Computed values

According to LDA, wurtzite zinc monoxide (+3% uniaxial strain along [0001]) has a mean atomic volume of 11.4 Å³/atom. Measurements on unstrained ZnO (P63mc) find a volume of 11.90 Å³/atom (298 K, diffraction).
At the PBEsol level, cubic zinc telluride (remark: without LO-TO splitting) shows a maximum zone-center phonon frequency (no LO-TO splitting) of 186 cm-1. In the lab, it shows a highest zone-centre phonon of 177 cm⁻¹ (zinc blende, single crystal, 300 K, off-resonance Raman).
According to PBEsol, barium chromium antimonide (BaCrSb2) (I4/mmm, tetragonal) (-1.6% uniaxial strain along [001]) has a magnetization M of 0.00 μ_B/atom.
According to PW91, KAlO2 (potassium metaaluminate) (Fd-3m, cubic) has a mean atomic volume of 16.5 Å³/atom. Experiment gives KAlO2 (Pbca) a volume of 14.35 Å³/atom (diffraction).
At the PET-OMat-S (machine-learned potential) level, B2 NiGa (Pm-3m) shows a ΔHf of -0.35 eV/atom. Experimentally, it has a formation enthalpy of -89.81 kJ/mol (powder, 298 K, direct synthesis calorimetry).
According to PBEsol, NbCoAl2 (P4/mmm) (spins ferromagnetic) has a mean atomic volume of 14.1 Å³/atom.
At the PET-MAD-S 1.6+D3(BJ) (machine-learned potential) level, LiAsWO6 (Imma, orthorhombic) shows a bulk modulus of 139 GPa.
According to PBE, L10 NiCu (+3% biaxial strain in the (100) plane) has a mean atomic volume of 11.7 Å³/atom.